First-principles data

We ran GGA-PBE on MgZnNF [P3m1] (remark: without LO-TO splitting) and found that its highest zone-center phonon is 623 cm-1.
We ran r²SCAN on SnSi3Ge4 [I-42m] (remark: without LO-TO splitting) and found that its highest zone-center phonon is 406 cm-1.
When Li6InAuS4 [R-3] is calculated with PET-OMAD-S (machine-learned potential) (remark: without LO-TO splitting), the highest zone-center phonon is 420 cm-1.
When La2LuAlO6 [R-3] is calculated with SevenNet-0+D3(BJ) (machine-learned potential) (remark: without LO-TO splitting), the highest zone-center phonon is 701 cm-1.
When SiGe [P3m1] is calculated with MACE-MPA-0 (machine-learned potential) (remark: without LO-TO splitting), the highest zone-center phonon is 400 cm-1. Measurements on Si0.5Ge0.5 (diamond-type random alloy, Fd-3m) find a highest zone-centre phonon of 490 cm⁻¹ (film, 300 K, Raman scattering).
We ran GGA-PBEsol on a two-dimensional structure of cadmium(II) iodide (CdI2) (remark: without LO-TO splitting) and found that its highest zone-center phonon is 147 cm-1.
We ran PET-OMat-S (machine-learned potential) on La2TiFeO6 [Fm-3m] (remark: without LO-TO splitting) and found that its highest zone-center phonon is 749 cm-1.
When InGaAl2N4 [Cm] (+2.4% uniaxial strain along [010]) is calculated with GGA-PBEsol (remark: without LO-TO splitting), the highest zone-center phonon is 709 cm-1.
When CoCuAl2 [R3m] is calculated with PET-OMat-S (machine-learned potential) (remark: without LO-TO splitting), the highest zone-center phonon is 359 cm-1.
When scandium tantalate (ScTaO4) [I-4m2] is calculated with GGA-PBE (remark: without LO-TO splitting), the highest zone-center phonon is 666 cm-1.
We ran PET-OMAD-S (machine-learned potential) on Ru2Ir2Cu3Al7 [P4mm] (remark: without LO-TO splitting) and found that its highest zone-center phonon is 410 cm-1.
We ran PET-MAD-S 1.6 (machine-learned potential) on PbGeSi4N8 [R3m] (remark: without LO-TO splitting) and found that its highest zone-center phonon is 894 cm-1.
When C15 TaV2 [Fd-3m] is calculated with GGA-PBE (remark: without LO-TO splitting), the highest zone-center phonon is 358 cm-1.
When ScTlSe2 [R-3m] (-1.2% uniaxial strain along [0001]) is calculated with r²SCAN (remark: without LO-TO splitting), the highest zone-center phonon is 264 cm-1.
We ran PET-MAD-S 1.6+D3(BJ) (machine-learned potential) on LiBiCl4 [C2/m] (remark: without LO-TO splitting) and found that its highest zone-center phonon is 269 cm-1.
We ran GGA-PBE on cesium tetrachloropalladate(II) (Cs2PdCl4) [P4/mmm] (on the lattice of Tl2PdCl4) (remark: without LO-TO splitting) and found that its highest zone-center phonon is 313 cm-1.
When trigonal Se [P3221] (-3.6% biaxial strain in the (10-10) plane) is calculated with PBE+D3(BJ) (remark: without LO-TO splitting), the highest zone-center phonon is 216 cm-1. Measurements on unstrained Se (trigonal, P3121) find a highest zone-centre phonon of 233 cm⁻¹ (vibrational spectroscopy).
We ran PET-MAD-S 1.6 (machine-learned potential) on Al4GaN5 [R-3m] (remark: without LO-TO splitting) and found that its highest zone-center phonon is 822 cm-1.
We ran PET-OMat-S (machine-learned potential) on hexagonal-diamond germanium (+1.6% uniaxial strain along [11-20]) (remark: without LO-TO splitting) and found that its highest zone-center phonon is 274 cm-1. In the lab, unstrained Ge (4-layer polytype, P63/mmc) shows a highest zone-centre phonon of 299 cm⁻¹ (powder, Raman).
When MgZnPI [P3m1] (+1.6% biaxial strain in the (0001) plane) is calculated with AM05 (remark: without LO-TO splitting), the highest zone-center phonon is 377 cm-1.
When AgLi7O4 [Cm] is calculated with SevenNet-0 (machine-learned potential) (remark: without LO-TO splitting), the highest zone-center phonon is 607 cm-1.
We ran PET-MAD-S 1.6 (machine-learned potential) on ZrTiN2 [P-6m2] (-1.5% biaxial strain in the (0001) plane) (remark: without LO-TO splitting) and found that its highest zone-center phonon is 693 cm-1.
We ran GGA-PBE on BeO [P42/mnm] (-1% biaxial strain in the (001) plane) (remark: without LO-TO splitting) and found that its highest zone-center phonon is 961 cm-1. Experiment gives unstrained BeO (bromellite, P63mc) a highest zone-centre phonon of 1097 cm⁻¹ (Raman).
When tungsten carbide (WC) [Fm-3m] (-1.5% biaxial strain in the (110) plane) is calculated with rev-vdW-DF2 (remark: without LO-TO splitting), the highest zone-center phonon is 471 cm-1.
When cubic STO (-1.5% uniaxial strain along [111]) is calculated with DFT-LDA (remark: without LO-TO splitting), the highest zone-center phonon is 573 cm-1. Experimentally, unstrained SrTiO3 (cubic perovskite, Pm-3m) has a highest zone-centre phonon of 544 cm⁻¹ (single crystal, 300 K, infrared ellipsometry).
When Hg2MgSeTe2 [Imm2] is calculated with PET-OMat-S (machine-learned potential) (remark: without LO-TO splitting), the highest zone-center phonon is 250 cm-1.
We ran GGA-PBE on CsCl-type ruthenium aluminide (remark: without LO-TO splitting) and found that its highest zone-center phonon is 311 cm-1.
When La2ScAlO6 [P-6m2] is calculated with MACE-MPA-0 (machine-learned potential) (remark: without LO-TO splitting), the highest zone-center phonon is 819 cm-1.
We ran GGA-PBE on δ′-niobium mononitride (remark: without LO-TO splitting) and found that its highest zone-center phonon is 639 cm-1.
When ZrPCl [P3m1] (-1.2% biaxial strain in the (0001) plane) is calculated with PET-OMAD-S+D3(BJ) (machine-learned potential) (remark: without LO-TO splitting), the highest zone-center phonon is 357 cm-1.
When rocksalt zirconium mononitride (+2.4% biaxial strain in the (001) plane) is calculated with r²SCAN (remark: without LO-TO splitting), the highest zone-center phonon is 505 cm-1.
When DyY [P-6m2] is calculated with PET-OMat-S (machine-learned potential) (remark: without LO-TO splitting), the highest zone-center phonon is 125 cm-1.